DFT results

formula, symmetry, case, theory, net magnetic moment [μB per atom], measured
Fe3CoPdNi, Pm, -, DFT-r2SCAN, 1.88, -
Nb4CrN5(0 0 1) slab, I4/m, 8.6-Å-thick slab, r2SCAN+rVV10, 0.32, -
NbCrTe5, P21/m, -, TM, 0.41, -
CrSeI, Pmmn, "ultrathin sheet, 2 ML", rVV10, 1.00, -
LiMnPt2Sn2, P-4m2, -, DFT-PBEsol, 0.60, -
FeCoB2, Pmc21, -, DFT-r2SCAN, 0.28, -
MnGaSn, -, "film, in (001) orientation,, ~12 Å thick", DFT-HSE06, 1.20, -
Ti3Co2Cu(10-10) slab, P-3m1, 3.6-Å-thick slab, DFT-PBEsol, 0.00, -
FeBi2F8, C2/m, "(110) surface, 11.5 Å film", DFT-HSE06, 0.36, -
CrAl2, I41/amd, -, optB86b-vdW, 0.75, -
PdNi3, P4/mmm, -, DFT-r2SCAN, 0.60, "Ni0.75Pd0.25 (alloy, Fm-3m): saturation moment per atom 0.59 μB"
GdScSi, I4/mmm, -, DFT-PBEsol, 2.61, -